| formula | symmetry | system | functional | remark | result | measured |
|---|---|---|---|---|---|---|
| Ti₃CN₂ | Cmcm, orthorhombic | - | rSCAN | doubtful: it includes the strain energy of another functional's geometry | energy relative to the Cmmm order -2.108 meV/atom | - |
| Al₂PCl | P6̄m2, hexagonal | same cell size and shape as Ga₂PCl | HSE03 | - | calculated band gap 1.18 eV | - |
| rhombohedral barium bismuthate | R3̄, rhombohedral | - | r2SCAN | doubtful: it includes the strain energy of another functional's geometry | energy of formation -2.03 eV/atom | - |
| CaMg₄Mn | P6̄m2, hexagonal | - | MACE-MPA-0 (machine-learned potential) | - | shear modulus (Hill average) 9.74 GPa; Young's modulus (Hill average) 26.37 GPa; elastic constant C11 52.65 GPa; elastic constant C12 29.95 GPa; elastic constant C13 16.17 GPa; elastic constant C33 44.80 GPa | - |
| Sr₂PtO₂S₂ | Imm2, orthorhombic | -1% uniaxial strain parallel to [001] | PBE | - | calculated band gap 0.00 eV | - |
| rocksalt lithium chloride | Fm3̄m, cubic | - | PBE+D4 | - | calculated smallest direct gap 6.378 eV | band gap = 9.5 eV (approximate, exciton absorption not clearly separated, optical absorption) |
| Pb₂BiVO₆ | P4/mmm, tetragonal | under 6 GPa pressure | SevenNet-0 (machine-learned potential) | not the ground state | volume 13.9 Å³/atom | Pb2BiVO6 (Pc) at ambient pressure: volume = 16.36 Å³/atom (diffraction) |
| ordered CdS₀.₅Se₀.₅ | P4̄m2, tetragonal | - | PBEsol | without LO-TO splitting | top optical phonon 251 cm-1 | - |